{"formula": "Sr3Cr2O8", "sg": "R-3m", "xc": "HSE06+D3", "net magnetization [μB/atom]": 0.2, "experimental value": "Sr3Cr2O8 (monoclinic, orbitally ordered, C2/c): saturation moment per atom = 0.1515 μB (single crystal, in a saturating field, 1.5 K, pulsed high-field magnetisation)"}
{"formula": "A15 triniobium aluminide", "sg": "Pm-3n, #223", "xc": "PBE", "net magnetization [μB/atom]": 0.0}
{"formula": "V2CAs MAX phase", "xc": "HSEsol", "net magnetization [μB/atom]": 0.0}
{"formula": "α-manganese sulfide", "xc": "r2SCAN+D4", "remark": "in its own antiferromagnetic order", "net magnetization [μB/atom]": 0.0}
{"formula": "chromium(II) chloride (CrCl2)", "sg": "Pnnm, #58", "xc": "r2SCAN+D4", "remark": "in its own antiferromagnetic order", "net magnetization [μB/atom]": 0.0}
{"formula": "gadolinium dicarbide (GdC2)", "sg": "I4/mmm, #139", "xc": "vdW-DF-cx", "remark": "in its own antiferromagnetic order", "net magnetization [μB/atom]": 0.0}
{"formula": "skutterudite LaRu4P12", "xc": "optB86b-vdW", "net magnetization [μB/atom]": 0.0}
{"formula": "europium(II,III) sulfide (Eu3S4)", "sg": "I-43d, #220", "xc": "r2SCAN+rVV10", "net magnetization [μB/atom]": 2.7}
{"formula": "nickel orthotellurate (Ni3TeO6)", "sg": "R3, #146", "xc": "HSE06+D3", "remark": "D3 may have made this false; in its own antiferromagnetic order", "net magnetization [μB/atom]": 0.0}
{"formula": "hcp terbium", "xc": "HSEsol", "remark": "4f moments left out", "net magnetization [μB/atom]": 0.6, "experimental value": "saturation moment per atom = 9.34 μB (extrapolated to 0 K)"}
{"formula": "Heusler Cu2NiSn", "xc": "r2SCAN+D4", "net magnetization [μB/atom]": 0.0}
{"formula": "full-Heusler Co2MnSi", "xc": "r2SCAN+rVV10", "net magnetization [μB/atom]": 1.2, "experimental value": "saturation moment per atom = 1.225 μB"}
{"formula": "BaMn2P2", "sg": "I4/mmm, #139", "xc": "HSE06+D3", "remark": "in its own antiferromagnetic order", "net magnetization [μB/atom]": 0.0}
{"formula": "layered LiVO2", "sg": "R-3m, #166", "xc": "PBE+U", "remark": "in its own antiferromagnetic order", "net magnetization [μB/atom]": 0.0}
{"formula": "UB4", "sg": "P4/mbm", "xc": "vdW-DF-cx", "net magnetization [μB/atom]": 0.0}
{"formula": "γ-titanium aluminide", "xc": "LDA", "net magnetization [μB/atom]": 0.0}
{"formula": "cubic perovskite potassium manganese fluoride", "xc": "vdW-DF2", "remark": "in its own antiferromagnetic order", "net magnetization [μB/atom]": 0.0}
{"formula": "double perovskite Ba2CoWO6", "xc": "r2SCAN", "net magnetization [μB/atom]": 0.3, "experimental value": "saturation moment per atom = 0.21 μB (in a saturating field, 1.6 K, pulsed-field magnetization)"}
{"formula": "GdPd3", "sg": "Pm-3m, #221", "xc": "r2SCAN+D3", "remark": "in its own antiferromagnetic order", "net magnetization [μB/atom]": 0.0, "experimental value": "saturation moment per atom = 1.75 μB (cubic AuCu3 type, 1.8 K, isothermal magnetisation)"}
{"formula": "alpha-bismuth ferrite", "xc": "r2SCAN+U", "remark": "in its own antiferromagnetic order", "net magnetization [μB/atom]": 0.0, "experimental value": "BiFeO3 (perovskite): saturation moment per atom = 0.01 μB (in a saturating field, 5 K, weak ferromagnetism of canted antiferromagnet, epitaxial film, SQUID magnetometry)"}
{"formula": "La5Si3", "sg": "I4/mcm, #140", "xc": "revTPSS", "net magnetization [μB/atom]": 0.0}
{"formula": "γ-Ni31Si12", "xc": "AM05", "net magnetization [μB/atom]": 0.0}
{"formula": "CdCl2-type ferrous chloride", "xc": "B3LYP", "net magnetization [μB/atom]": 1.3, "experimental value": "saturation moment per atom = 1.467 μB (single crystal, in a saturating field, 4.2 K, saturation magnetisation above the metamagnetic transition)"}
{"formula": "tolbachite (CuCl2)", "sg": "C2/m", "xc": "PBEsol", "remark": "in its own antiferromagnetic order", "net magnetization [μB/atom]": 0.0}
{"formula": "K2FeGe3Se8", "sg": "P21", "xc": "optB86b-vdW", "remark": "in its own antiferromagnetic order", "net magnetization [μB/atom]": 0.0}
{"formula": "bismuth iron molybdate (Bi3FeMo2O12)", "sg": "C2/c, #15", "xc": "r2SCAN+D4", "remark": "in its own antiferromagnetic order", "net magnetization [μB/atom]": 0.0}
{"formula": "rhombohedral TiF3", "sg": "R-3c", "xc": "SCAN", "net magnetization [μB/atom]": 0.2}
{"formula": "B2 ScIr", "sg": "Pm-3m, #221", "xc": "B3LYP", "net magnetization [μB/atom]": 0.0}
{"formula": "C14 HfMn2", "sg": "P63/mmc", "xc": "r2SCAN", "remark": "in its own antiferromagnetic order", "net magnetization [μB/atom]": 0.0}
{"formula": "manganese bismuth telluride (Bi2MnTe4)", "sg": "R-3m, #166", "xc": "BEEF-vdW", "remark": "in its own antiferromagnetic order", "net magnetization [μB/atom]": 0.0}
{"formula": "LaTi2Al20", "sg": "Fd-3m, #227", "xc": "PBEsol", "net magnetization [μB/atom]": 0.0}
{"formula": "L12-ordered CoPt3", "xc": "r2SCANh", "net magnetization [μB/atom]": 0.8, "experimental value": "saturation moment per atom = 0.61 μB"}